{"formula": "YCd4BiO4", "sg": "P4/mmm, #123", "xc": "GGA-PBE", "lowest zone-centre optic mode frequency (negative when imaginary) [cm⁻¹]": 11.92}
{"formula": "NaZn2", "sg": "P6/mmm, #191", "xc": "revPBE", "lowest zone-centre optic mode frequency (negative when imaginary) [cm⁻¹]": 14.06}
{"formula": "B20 cobalt monogermanide", "case": "under an applied pressure of 10 GPa", "xc": "LDA", "lowest zone-centre optic mode frequency (negative when imaginary) [cm⁻¹]": 153.6}
{"formula": "monoclinic sodium hydroxide", "sg": "P21/m, #11", "case": "+3% strain applied along the [010] axis", "xc": "GGA-PBEsol", "lowest zone-centre optic mode frequency (negative when imaginary) [cm⁻¹]": -339.0}
{"formula": "NbMnCoIn", "sg": "F-43m, #216", "xc": "GGA-PBEsol", "lowest zone-centre optic mode frequency (negative when imaginary) [cm⁻¹]": 183.6}
{"formula": "MgCdSSe", "sg": "P3m1, #156", "xc": "GGA-PBE", "lowest zone-centre optic mode frequency (negative when imaginary) [cm⁻¹]": 58.19, "one-third of the trace of the high-frequency dielectric tensor": 5.452, "static refractive index n(0) averaged over directions": 2.335}
{"formula": "Hg5S4Se", "sg": "I-4m2, #119", "xc": "Stillinger-Weber (force field)", "lowest zone-centre optic mode frequency (negative when imaginary) [cm⁻¹]": 40.18}
{"formula": "In2Al5PAs6", "sg": "Cm", "xc": "PET-OMAD-S+D3(BJ) (machine-learned potential)", "lowest zone-centre optic mode frequency (negative when imaginary) [cm⁻¹]": 38.94}
{"formula": "LiPtO6Cl", "sg": "P312, #149", "xc": "PET-OMAD-S (machine-learned potential)", "lowest zone-centre optic mode frequency (negative when imaginary) [cm⁻¹]": 104.8}
{"formula": "ZrSiO4", "sg": "F-43m", "case": "at 5 GPa", "xc": "GGA-PBE", "lowest zone-centre optic mode frequency (negative when imaginary) [cm⁻¹]": -116.5}
{"formula": "Ga3AlP2Sb2", "sg": "P3m1, #156", "xc": "PET-MAD-S 1.6 (machine-learned potential)", "lowest zone-centre optic mode frequency (negative when imaginary) [cm⁻¹]": 42.66}
{"formula": "trigonal tellurium", "case": "(0001) in-plane biaxial strain of -1%", "xc": "PBEsol+D3(BJ)", "lowest zone-centre optic mode frequency (negative when imaginary) [cm⁻¹]": 79.24}
{"formula": "In3P2As", "sg": "I-4m2, #119", "xc": "PET-OMAD-S (machine-learned potential)", "lowest zone-centre optic mode frequency (negative when imaginary) [cm⁻¹]": 55.08}
{"formula": "moncheite (platinum ditelluride)", "case": "+1% strain applied along the [0001] axis", "xc": "r2SCAN+D3(BJ)", "lowest zone-centre optic mode frequency (negative when imaginary) [cm⁻¹]": 106.6}
{"formula": "rutile lead dioxide", "case": "-0.8% strain applied along the [110] axis", "xc": "GGA-PBE", "lowest zone-centre optic mode frequency (negative when imaginary) [cm⁻¹]": 28.10}
{"formula": "CdZn4SSe4", "sg": "R3m, #160", "xc": "PET-OMAD-S (machine-learned potential)", "lowest zone-centre optic mode frequency (negative when imaginary) [cm⁻¹]": 31.33}
{"formula": "SnCdO2", "sg": "P4mm, #99", "case": "lattice parameters set to SnZnO2 values", "xc": "PBE+D3(BJ)", "lowest zone-centre optic mode frequency (negative when imaginary) [cm⁻¹]": 109.8}
{"formula": "lead(II) oxide", "case": "2D form", "xc": "SevenNet-0 (machine-learned potential)", "lowest zone-centre optic mode frequency (negative when imaginary) [cm⁻¹]": 70.78}
{"formula": "anti-CdI2-type silver oxide", "case": "(0001) in-plane biaxial strain of +4.5%", "xc": "LDA", "lowest zone-centre optic mode frequency (negative when imaginary) [cm⁻¹]": 144.5}
{"formula": "NaNdO2", "sg": "I41/amd, #141", "case": "lattice parameters set to NaGdO2 values", "xc": "GGA-PBE", "lowest zone-centre optic mode frequency (negative when imaginary) [cm⁻¹]": 69.14}
{"formula": "hexagonal close-packed yttrium", "case": "(0001) in-plane biaxial strain of -1.2%", "xc": "r²SCAN", "lowest zone-centre optic mode frequency (negative when imaginary) [cm⁻¹]": 83.41}
{"formula": "Ta4NiAl11", "sg": "C222", "xc": "EAM (force field)", "remark": "doubtful: it relaxed to a cell whose proportions differ from the given one's by over 8%", "lowest zone-centre optic mode frequency (negative when imaginary) [cm⁻¹]": -31.84}
{"formula": "WS2", "sg": "P63/mmc", "case": "+3% biaxial strain in the (0001) plane", "xc": "PBE+D3(BJ)", "lowest zone-centre optic mode frequency (negative when imaginary) [cm⁻¹]": 27.26, "one-third of the trace of the high-frequency dielectric tensor": 12.05, "static refractive index n(0) averaged over directions": 3.471, "lab value": "unstrained WS2 (3R, R3m): electronic permittivity 19 (in the basal plane, 298 K, derived from reflectance at 0.83 um); unstrained WS2 (P63/mmc): refractive index 3.75 (at 1550 nm, in the basal plane, spectroscopic ellipsometry)"}
{"formula": "4H-SiC", "sg": "P63mc", "case": "+1.2% biaxial strain in the (0001) plane", "xc": "GGA-PBE", "lowest zone-centre optic mode frequency (negative when imaginary) [cm⁻¹]": 190.6, "one-third of the trace of the high-frequency dielectric tensor": 7.158, "lab value": "unstrained SiC (4-layer polytype, P63mc): electronic permittivity 6.78 (along c, fit to measured refractive indices)"}